First-principles data

According to r2SCAN, In1 Pt7 (Fm$\bar{3}$m, No. 225) has a volume of 16 Å³ per atom.
At the GFN1-xTB (tight binding) level, MoRh8 (I4/mmm) shows a volume of 15 Å³ per atom.
At the HSE06+D3(BJ) level, Br4 C1 N2 S3 (Pna2$_{1}$, No. 33) (under 2 GPa pressure) shows a volume of 21 Å³ per atom.
According to PET-OMat-S (machine-learned potential), Co4 Rh1 (I4/m, No. 87) (under 16 GPa pressure) has a volume of 10 Å³ per atom.
At the PBEsol level, Al1 Nb6 Pb1 (Pm$\bar{3}$, No. 200) shows a volume of 18 Å³ per atom.
According to PBEsol, Co8 Mo1 Ti2 W1 (P3m1, No. 156) (under 1.5 GPa pressure) has a volume of 12 Å³ per atom.
At the PBEsol level, Hf7AlN2 (Fm-3m) shows a volume of 17 Å³ per atom.
At the PBEsol level, Be1 Hg2 Mg2 S8 Zn3 (Pm, No. 6) shows a volume of 21 Å³ per atom.
According to rev-vdW-DF2, Re4 Se3 Te5 (Cm, No. 8) has a volume of 23 Å³ per atom.
According to PBEsol, K1 Se2 V1 (P6$_{3}$/mmc, No. 194) has a volume of 21 Å³ per atom.
At the PET-OMat-S (machine-learned potential) level, TiRu4In (F-43m) shows a volume of 16 Å³ per atom.
Measurements on C14H6Br2O2 (P-1) at ambient pressure find a volume of 11.91 Å³/atom (100 K, diffraction). According to r2SCAN+D3(BJ), C$_{14}$H$_{6}$Br$_{2}$O$_{2}$ (P$\bar{1}$, No. 2) (under 2 GPa pressure) has a volume of 10 Å³ per atom.